Calculations on CsK2Np3S8 [Pc] with r2SCAN+rVV10 yield a volume of 32 A^3/atom. Calculations on Hf<sub>3</sub>Rh<sub>2</sub>Pd [P4/mmm] with r²SCAN yield a color coordinate L* of 74, an a* of 3, a CIELAB yellow-blue coordinate b* of 26 and a colour coordinate C* (CIELAB) of 26. In the lab, FeNi3 (Pm-3m) shows a volume of 11.14 Å³/atom (diffraction). With r²SCAN, we obtain for awaruite (FeNi<sub>3</sub>) a volume of 11 A^3/atom. With r²SCAN, we obtain for Hf2MnFe5B2 [P4/mbm] a size of the spin moment per hafnium atom with spin-orbit interaction included of 0.31 μ_B, a size of the spin moment per manganese atom with spin-orbit interaction included of 3.27 μ_B and a total spin magnetic moment with spin-orbit coupling of 10.19 μB per formula unit. Calculations on Sc<sub>3</sub>Rh<sub>2</sub>Ga<sub>4</sub> [C2/m] with r²SCAN (remark: metallic, and in good metals electrons carry most of the heat) yield a Pugh's ratio B/G of 2.26, a longitudinal elastic wave velocity (v<sub>l</sub>) of 5.19 km/s, a shear sound velocity of 2.74 km/s, an average sound velocity of 3.06 km/s, a Debye characteristic temperature of 355 K and a minimum phonon thermal conductivity of 0.90 W/mK. With r2SCAN+U, we obtain for Ag<sub>2</sub>NiF<sub>4</sub> [Pbam] an effective mass of electrons along the crystallographic a axis of 0.45 m₀, a m<sub>e</sub>* along c of 0.58 m₀ and an electron effective mass along the b axis of 0.60 m₀. With r2SCAN+rVV10, we obtain for AgH<sub>2</sub>Cl<sub>4</sub> [P-1] an average spin moment per Ag atom including induced moments of 1 μ_B. Calculations on Y<sub>6</sub>P<sub>2</sub>Te<sub>3</sub>Se [C2/m] with r2SCAN+rVV10 yield an enthalpy of formation of -1.8 eV per atom. With r2SCAN+U+rVV10, we obtain for NaV<sub>2</sub>Br<sub>6</sub> [C2/m] a (ρλ)_max (worst transport axis) of 573 ×10⁻¹⁶ Ω m² and a spin polarization P of the electric current of 100 %. With r²SCAN, we obtain for Sr<sub>8</sub>Al [I4/mmm] an enthalpy of formation of 0.0 eV per atom. Calculations on WMo<sub>3</sub> [R-3m] with r²SCAN yield a Re ε<sub>r</sub> at 633 nm wavelength of 4.7 and an imaginary part of the dielectric function at 633 nm of 32. With r²SCAN, we obtain for Y3IrSe2 [Fddd] a (ρλ)_max (worst transport axis) of 63.0 ×10⁻¹⁶ Ω m².